Within r2SCAN, Y₂AsSb (R3̄m) is found to have an E_form of -1.6 eV atom⁻¹. Within AM05, UNiP2 (P4/nmm) (remark: doubtful: it includes the strain energy of another functional's geometry) is found to have an E_form of -0.8 eV atom⁻¹. Within PBEsol, CZGeS (Ama2) is found to have an E_form of -0.5 eV atom⁻¹. Within WC, Hg₄Cd₂SeTe₅ (Cm) (remark: doubtful: it includes the strain energy of another functional's geometry) is found to have an E_form of -0.2 eV atom⁻¹. AuNi₂InSb (P3m1) was studied in r2SCAN, where its E_form equals -0.2 eV atom⁻¹. Within PET-OMat-S (machine-learned potential), BaNbP₂ (R3̄m) is found to have an E_form of -0.8 eV atom⁻¹. Within PBEsol, Na₄ZnBi₂ (R3̄m) is found to have an E_form of -0.2 eV atom⁻¹. PtPdCuGa (P4mm) was studied in LDA, where its E_form equals -0.4 eV atom⁻¹. Within SevenNet-0 (machine-learned potential), SnZn₃ (Pm3̄m) is found to have an E_form of 0.1 eV atom⁻¹. K₂GeI₄ (I4/mmm) was studied in PBEsol, where its E_form equals -1.1 eV atom⁻¹. Experimentally, Co2MnGa (Fm-3m) has a formation enthalpy of -120 kJ/mol, or -0.312 eV/atom (powder, 298 K, high-temperature direct synthesis calorimetry). Within PET-OMat-S (machine-learned potential), Co₂MnGa (Pm3̄m) is found to have an E_form of -0.2 eV atom⁻¹. Within RPA@r²SCAN, 2H-tantalum(IV) telluride (P6₃/mmc) is found to have an E_form of -0.4 eV atom⁻¹. SnSi₃O₈ (C2) was studied in r2SCAN, where its E_form equals -2.6 eV atom⁻¹. Within r²SCAN+D3(BJ), Ti₂SnSSe₅ (P3m1) is found to have an E_form of -1.0 eV atom⁻¹. Within PBEsol, YSc2S3 (P-3m1) is found to have an E_form of -2.0 eV atom⁻¹. Within r²SCAN+rVV10, In2Sn2O5 (P-3m1) is found to have an E_form of -1.3 eV atom⁻¹. HfTi₂P₄ (Immm) was studied in r2SCAN, where its E_form equals -1.0 eV atom⁻¹. zinc selenogallate (R3m) was studied in r²SCAN+D3(BJ), where its E_form equals -0.6 eV atom⁻¹. Sc2TiNbGe2 (P-4m2) was studied in r2SCAN, where its E_form equals -0.8 eV atom⁻¹. Pb4ZnS4Se (R3m) was studied in r²SCAN+rVV10 (remark: doubtful: it includes the strain energy of another functional's geometry), where its E_form equals -0.5 eV atom⁻¹. Ga₄Al₃N₂As₅ (R3m) was studied in vdW-DF-cx (remark: doubtful: it includes the strain energy of another functional's geometry), where its E_form equals -0.3 eV atom⁻¹. InAsSSe₂ (P3m1) was studied in optB88-vdW (remark: doubtful: it includes the strain energy of another functional's geometry), where its E_form equals -0.4 eV atom⁻¹. Within PBEsol, RbLiAuBr₄ (Pmmm) is found to have an E_form of -1.0 eV atom⁻¹. Ru₆Zn₅Sn (Cmmm) was studied in PBEsol, where its E_form equals 0.1 eV atom⁻¹. Within PBEsol, NbAg₄ (R3̄m) is found to have an E_form of 0.1 eV atom⁻¹. Within LDA, Ti4ZrFe5 (P4/mmm) is found to have an E_form of -0.5 eV atom⁻¹. Within r2SCAN, In₂SnGeO₇ (Cm) is found to have an E_form of -1.8 eV atom⁻¹. Ni₅TlP (P4/mmm) was studied in r2SCAN, where its E_form equals -0.2 eV atom⁻¹. In₃PAs₂ (P3̄m1) was studied in PBEsol+D3, where its E_form equals -0.1 eV atom⁻¹. Sr2LuFeO6 (Fm-3m) was studied in HSE06, where its E_form equals -2.5 eV atom⁻¹. Within r²SCAN+rVV10, CdInN (P4/nmm) is found to have an E_form of 0.3 eV atom⁻¹. TaNb₆ (I4/mmm) was studied in MACE-MPA-0 (machine-learned potential), where its E_form equals 0.0 eV atom⁻¹.